Crystal, Space group, Case, Theory, Remark, Result, expt.
Ag2Gd, #139, -, PBEsol, -, cell volume per atom 21 Å^3/atom, volume = 21.84 Å³/atom (diffraction)
As3Cd2PSi2, #5, "Ge_P, 1 out of 4", CAM-B3LYP, doubtful, calculated maximum bandgap in the neighbourhood of the Fermi energy 2.849 eV, -
Sn2Zr3Se8, C2/m, "(110) surface, 13.3 Å film", PET-OMAD-S (machine-learned potential), -, surface energy per unit area 0.4 J m⁻², -
In7Ni3, #229, -, r2SCAN+rVV10+SOC, -, electronic density of states near the Fermi level (within about 0.4 eV) 0.275 states/eV per atom, -
CuRuZn2, #12, -, r2SCAN, -, electronic density of states near the Fermi level (within about 0.4 eV) 0.529 states/eV per atom, -
Ca2S4Si, #70, "Na_Ca, 1 out of 8", r2SCAN, -, energy of substitution 3.5 eV, -
AlTe2Y6(10-10) surface, #189, 21.3 Å slab, r2SCAN, -, calculated energy gap 0.0 eV, -
AgAuMgSr(11-20) surface, #160, 9.4 Å slab, r2SCAN+SOC, -, electronic density of states near the Fermi level (within about 0.2 eV) 0.455 states/eV per atom, -
Se10Sn2Ti2Zr, #12, -, rev-vdW-DF2, -, electronic density of states near the Fermi level (within about 0.4 eV) 0.289 states/eV per atom, -
AlAuNiZr(10-10) surface, #164, 3.7 Å slab, r2SCAN, -, E_vac − E_F 3.8 eV, -
BIr(11-20) surface, #187, 13.6 Å slab, optB86b-vdW, -, E_vac − E_F 5.6 eV, -
CdInSbSe, #160, -, PET-OMat-S (machine-learned potential), -, ΔH_f -0.3 eV atom⁻¹, -
In5PdY3, #157, "neutral Pd_i, 27-atom simulation cell, with respect to the elemental phases", HSE06, doubtful: it includes the strain energy of another functional's geometry, formation energy E_f 0.2 eV, -
Mg8Pd2Sn3, #65, "neutral v_Mg (9-fold site), supercell size: 26 atoms", LDA, -, electronic density of states near the Fermi level (within about 0.4 eV) 0.350 states/eV per atom, -
CrNbTaTiW4, #8, -, r2SCAN, -, cell volume per atom 16 Å^3/atom, -
Ca2Ta2O7, Fd-3m, "Ge substituting for O (next to 4 Ca), 1 in 28", MS-PBEl, -, net magnetic moment of the simulation cell (spin only) 2 μ_B; maximum local spin moment 0.697 μ_B, -
Ti2Co, I4/mcm, "neutral Co vacancy, 24-atom cell, Co-rich", MACE-MPA-0 (machine-learned potential), -, formation energy E_f 2.1 eV, -
GeBiSbTe4, P21/m, -, rev-vdW-DF2, -, cell volume per atom 32 Å^3/atom, -
AlFe2Si, #221, "neutral v_Si (site 1 of 2), supercell size: 32 atoms", r2SCAN, -, electronic density of states near the Fermi level (within about 0.4 eV) 0.425 states/eV per atom; spin polarization P close to the Fermi level -37.46 %; net magnetic moment of the simulation cell (spin only) 8.736 μ_B; maximum local spin moment 1.449 μ_B, -
Mo2SSeTe2, -, two-dimensional crystal, PET-OMat-S (machine-learned potential), -, ΔE_mix vs. isostructural 2D Mo2SeS3 and 2D Mo2Te3Se 1.674 meV/atom, -
Co2NiRu3(11-20) surface, #156, 3.9 Å slab, r2SCAN, -, electronic density of states near the Fermi level (within about 0.2 eV) 0.957 states/eV per atom; spin polarization P close to the Fermi level -28.16 %; maximum local spin moment 2.174 μ_B, -
Hf3MgN4, #221, "neutral v_N (next to 6 Hf), 32-atom simulation cell, with respect to the elemental phases", OFR2, doubtful, formation energy E_f 4.1 eV, -
Ir4Si4Ta3Zr, #6, "neutral v_Ir (site 3 of 4), supercell size: 24 atoms", vdW-DF-cx, -, electronic density of states near the Fermi level (within about 0.4 eV) 0.444 states/eV per atom, -
Co4Zn, I4/m, -, r2SCAN, -, electronic density of states near the Fermi level (within about 0.2 eV) 0.682 states/eV per atom; spin polarization P close to the Fermi level -59.19 %; maximum local spin moment 1.837 μ_B, -
Ni2RuSi4W2, #156, -, r2SCAN+rVV10, -, ΔH_f -0.1 eV atom⁻¹, -
RuIr6Ga, P4/mmm, "Zn substituting for Ga, 1 in 4", PBEsol, -, energy of substitution 0.5 eV, -
Hf3Te, #1, "neutral v_Te, supercell size: 32 atoms, chemical potential limit: Hf-rich", PBEsol, -, formation energy E_f 1.6 eV, -
BaCINO, #62, "P_C, 1 out of 8", DD-RSH-CAM, -, calculated HOMO-LUMO energy gap ΔE_HL 3.176 eV; net magnetic moment of the simulation cell (spin only) 1 μ_B; maximum local spin moment 0.256 μ_B, -
HfNb2Sb, #63, -, r2SCAN+SOC, -, electronic density of states near the Fermi level (within about 0.2 eV) 0.619 states/eV per atom, -
GaIr2Ni, #225, -, AM05, -, electronic density of states near the Fermi level (within about 0.4 eV) 1.063 states/eV per atom; spin polarization P close to the Fermi level -19.02 %; maximum local spin moment 0.707 μ_B, -
Al2O9Sr3Ta, #164, "Zn_Al, 1 out of 6", r2SCAN, -, cell parameter a 5.481 angstrom; cell parameter along the c axis 6.767 angstrom; average bond length at the dopant site (6 nearest neighbors) 2.020 angstrom; atomic volume change ΔΩ/Ω_0 1.653 %, -
Ti5NiGa4, P4/mmm, "(110) surface, 7.8 Å film", r2SCAN, -, mean nearest-neighbour (NN) spacing 2.679 angstrom; film thickness t from the outermost nuclear positions 6.040 angstrom; min. internuclear distance 2.469 angstrom, -